First-principles data

Calculations on the (11-20) surface of CoCuSn2 (P-3m1) (7.9 Å film) with DFT-LDA yield a vacuum work function of 4.71 eV.
With r2SCAN meta-GGA, we obtain for Ta on the W site (Ta_W) in a sheet of Cu2WP2Cl2 (on 1 of 4 sublattice sites) a substitutional energy of -1.15 eV.
When HfN (Fm-3m) is measured, the volume is 11.53 Å³/atom (diffraction). Calculations on hexagonal HfN (#194) with DFT (PBEsol) yield an average volume per atom of 11.3 A^3/atom.
Calculations on the (100) surface of ZrTiO4 (Pmma) (3.9 Å film) with HSE06 hybrid DFT yield an EA of 3.60 eV.
With DFT (PBEsol), we obtain for Al on the Ni site (Al_Ni) (next to 8 Ni and 4 Si) in tetragonal Ni6GeSi (#123) (16.7% Al-doped) an a of 3.657 Å, a cell parameter along the c axis of 6.661 Å, an average distance from the dopant site to its 12 nearest neighbors of 2.477 Å and a change in average atomic volume of 4.542 %.
Calculations on Pt substituting for Ag in RuNiAgAl2 (I4mm) (1 in 5) with DFT (PBEsol) yield a DOS near EF (about ±0.4 eV) of 0.477 states/eV per atom.
Calculations on the (110) surface of tetragonal Ti3NbN4 (#123) (10.8 Å slab) with DFT (PBEsol) yield a theoretical bandgap of 0.00 eV.
With DFT (PBEsol), we obtain for orthorhombic SnSiO4 (#65) an average volume per atom of 10.0 A^3/atom.
As measured, bulk Si (diamond, Fd-3m) has a smallest direct gap of 3.3 eV (300 K). Calculations on the (111) surface of Si (film thickness: 19.0 Å, termination: H) with DFT (PBEsol) yield a theoretical smallest valence-to-conduction band gap at the same k-point of 1.522 eV.
Calculations on scacchite (MnCl2) (R-3m) with HSEsol (remark: not the ground state) yield a net magnetic moment μ of 1.67 Bohr magnetons per atom.
Calculations on hexagonal YInH6O6 (#174) with DFT (PBEsol) yield a density of 4.331 g cm⁻³, a mean nearest-neighbour (NN) spacing of 1.171 Å, an a of 6.412 Å, a cell parameter along the c axis of 3.293 Å, a mean interatomic distance between yttrium and its 15 nearest neighbouring atoms of 2.527 Å and a mean interatomic distance between indium and its 15 nearest neighbouring atoms of 2.471 Å.
With DFT-LDA, we obtain for the (11-20) surface of trigonal GaAlAsSb (#156) (8.4 Å slab) an EA of 4.16 eV.
With HSE03, we obtain for tetragonal HfZrO4 (#115) a theoretical largest gap near EF of 5.615 eV and a theoretical energy of the lowest unoccupied state relative to the highest occupied state of 5.615 eV.
With rev-vdW-DF2, we obtain for a 2D sheet of tetragonal PbSnO2 (#99) (layer number N = 1) (remark: doubtful) an EA of 2.12 eV.
Calculations on tetragonal TaAg (#129) with r2SCAN meta-GGA yield a DOS near EF (about ±0.2 eV) of 0.771 states/eV per atom and an average band velocity magnitude at EF of 4.428 10⁵ m/s.
With DFT (PBE), we obtain for the (001) surface of cubic WSBr (#216) (10.1 Å slab) an EA of 3.89 eV.